DFT results

1. marcasite lithium superoxide, (001) slab, film thickness 6.6 Å: PBE mean distance to the nearest neighbour 1.569 Å, distance between the film's outermost nuclei 5.066 Å, shortest distance between two atoms 1.326 Å
2. CsAgCl<sub>2</sub> (Cmcm), (001) slab, film thickness 11.6 Å: PBE+D4 ionization energy 5.47 eV
3. SnZrS2Se2 (P3m1), V substituting for Sn, 1 in 4: r²SCAN+D3(BJ) net spin moment of the cell 1 μB, largest spin moment on one atom 1.085 μB
4. zinc-blende ZnS (F-43m), (110) slab, film thickness 7.7 Å: PBE mean distance to the nearest neighbour 2.296 Å, distance between the film's outermost nuclei 6.069 Å, shortest distance between two atoms 2.279 Å
5. Mo4Se3Te5 (Pm): r²SCAN+rVV10 density of states within about 0.4 eV of the Fermi level 0.286 states/eV per atom
6. rutile vanadium dioxide (P4<sub>2</sub>/mnm), (100) slab, film thickness 11.3 Å: PBEsol work function 5.76 eV; vs measured: VO2 (P21/c): work function 4.81 eV
7. PdFe<sub>3</sub> (Fm-3m): rVV10 density of states within about 0.2 eV of the Fermi level 1.032 states/eV per atom, mean Fermi velocity 2.346 10⁵ m/s, spin polarisation near the Fermi level -69.54 %, largest spin moment on one atom 2.799 μB
8. Mn<sub>3</sub>Sn (P6<sub>3</sub>/mmc): LDA magnetic moment 1.07 μB per atom
9. Ca<sub>4</sub>Li<sub>5</sub>Al<sub>3</sub> (P2/m): SevenNet-0 (machine-learned potential) formation energy -0.15 eV per atom
10. GeSi<sub>9</sub> (Cm), Ga<sub>Si</sub> (site 6 of 9), 1 out of 27: GFN1-xTB (tight binding) theoretical widest gap near the Fermi level 0.361 eV, theoretical gap between filled and empty levels 0.000 eV
11. hexagonal-diamond Ge (P63/mmc), neutral Ge interstitial, 48-atom cell, from the pure elements: Tersoff (force field) formation energy 3.90 eV
12. TiGeO4 (Cmmm): PBE formation energy -2.30 eV per atom
13. H<sub>5</sub>As<sub>3</sub>O<sub>10</sub> (triarsenic acid) (P-1): MACE-MPA-0+D3(BJ) (machine-learned potential) volume 10.7 Å³ per atom; vs measured: volume 10.29 Å³/atom (diffraction)
14. BaPbSr<sub>2</sub>Sn<sub>4</sub>O<sub>12</sub> (P4/mmm): LDA electron effective mass 0.18 electron masses
15. Ga<sub>3</sub>Al<sub>3</sub>P<sub>4</sub>Sb<sub>2</sub> (Pmm2), Te<sub>Sb</sub> (next to 4 Ga), 1 out of 4: PBEsol lattice constant a 4.028 Å, lattice constant b 12.13 Å, lattice constant c 5.612 Å, mean distance from the doped site to its 4 nearest neighbours 2.711 Å, change in volume per atom 0.144 %
16. CaMgF<sub>4</sub> (P4/mmm), Na<sub>Ca</sub>, 1 out of 4: PBE lattice constant a 3.673 Å, lattice constant c 5.390 Å, mean distance from the doped site to its 8 nearest neighbours 2.392 Å, change in volume per atom -0.458 %
17. MgGeN<sub>2</sub> (magnesium germanium nitride) (P3m1), Ga<sub>Ge</sub>, ε<sub>biaxial</sub> = +1.6%, strain plane (0001) in the ordered-cell basis, Ga doping level 11.1%: PBEsol net spin moment of the cell 0.982 μB, largest spin moment on one atom 0.237 μB
18. GeSi3 (R3), neutral Si vacancy (site 3 of 5), 24-atom cell: PBEsol (remark: doubtful: the moment doesn't fit the electron count, so bands are partly filled on this k-mesh) net spin moment of the cell 0.689 μB, largest spin moment on one atom 0.112 μB
19. PtS<sub>2</sub> (platinum disulfide), two-dimensional crystal, at an in-plane biaxial strain of +2%: r²SCAN electron affinity 4.68 eV
20. PdRuIrNiSi<sub>8</sub> (P2/m): LAK theoretical band gap 0.00 eV
21. Pb<sub>5</sub>SeTe<sub>4</sub> (I4/mmm): r²SCAN lattice constant a 4.578 Å, lattice constant c 32.31 Å
22. Na<sub>2</sub>S (sodium sulfide) (Fm-3m), (110) slab, film thickness 11.3 Å: LDA ionization energy 4.79 eV
23. MgCd2Zn3O6 (Cm), neutral Cd vacancy (site 2 of 2), 36-atom cell, from the pure elements: r²SCAN formation energy 5.22 eV
24. Pb<sub>2</sub>TeS (P4/mmm): PBE volume 32.0 Å³ per atom